First-principles data

| Compound | Space group | Method | Remark | Calculated band gap E_g [eV] | experimental value |
|---|---|---|---|---|---|
| rhombohedral Sn3AsO4F3 | R3, No. 146 | DFT-HSE06 | - | 4.65 | - |
| WMo2Se2S4 | P3m1 | DFT-HSE06 | - | 1.15 | - |
| rhombohedral AcIn2RbCl6 | R3, No. 146 | DFT-HSE06 | - | 4.15 | - |
| Sr2NiPt2 | Immm | DFT-r2SCAN | - | 0.00 | - |
| orthorhombic NiNdO3 | - | DFT-HSE06 | 4f levels left out | 0.00 | NiNdO3 (insulating perovskite, P21/c): band gap 0.2 eV (optical measurement) |
| tetragonal BZO | I4/mcm, No. 140 | DFT-HSE06 | - | 4.70 | BaZrO3 (Pm-3m): band gap 4.93 eV (powder, diffuse reflectance) |
| cubic RuFeSr2O6 | Fm-3m, No. 225 | DFT-HSE06 | - | 2.31 | - |
| orthorhombic MnNiCuS4 | Imma, No. 74 | DFT-HSE06 | - | 0.00 | - |